Experiment gives La2O2S (P-3m1) a = 4.051, c = 6.943 Å (A-type rare earth oxide). Calculations on hexagonal La2O2S with revTPSS yield a lattice parameter a of 4.051 Å and a c lattice constant of 6.941 Å.
In experiments on Ba(N3)2 (P21/m), a = 5.448, b = 4.399, c = 9.613 Å (single crystal, single-crystal X-ray diffraction, on the paper's own axes). With r2SCAN meta-GGA, we obtain for Ba(N3)2 (P21/m) a lattice parameter a of 5.451 Å, a b-axis lattice constant of 4.389 Å, a c lattice constant of 9.634 Å and a β angle of 99.24 °.
Calculations on jamesonite (FePb4S14Sb6) with r2SCAN meta-GGA yield a lattice parameter a of 4.095 Å, a b-axis lattice constant of 19.409 Å, a c lattice constant of 15.750 Å and a β angle of 92.14 °.
In the lab, AgInTe2 (I-42d) shows a = 6.42, c = 12.59 Å (chalcopyrite, 298 K). Calculations on chalcopyrite AgInTe2 with LAK yield a lattice parameter a of 6.686 Å and a c lattice constant of 13.071 Å.
In experiments on N4Zr3 (I-43d), a = 6.74 Å (cubic (c-N4Zr3)). With SCAN, we obtain for Th3P4-type N4Zr3 a lattice parameter a of 6.770 Å.
In the lab, Ba4B11O20F (Cmc21) shows a = 18.811, b = 10.715, c = 8.603 Å (296 K, diffraction, on the paper's own axes). With rev-vdW-DF2, we obtain for Ba4B11O20F (Cmc21) a lattice parameter a of 18.895 Å, a b-axis lattice constant of 10.696 Å and a c lattice constant of 8.633 Å.
In experiments on AsKO5Ti (Pna21), a = 13.13, b = 6.581, c = 10.781 Å (diffraction, on the paper's own axes). With r²SCAN+D3, we obtain for KTP-type AsKO5Ti a lattice parameter a of 13.079 Å, a b-axis lattice constant of 6.556 Å and a c lattice constant of 10.737 Å.
Measurements on Os (P63/mmc) find a = 2.74 Å (hexagonal). With DFT (PBEsol), we obtain for Os (P63/mmc) a lattice parameter a of 2.729 Å and a c lattice constant of 4.309 Å.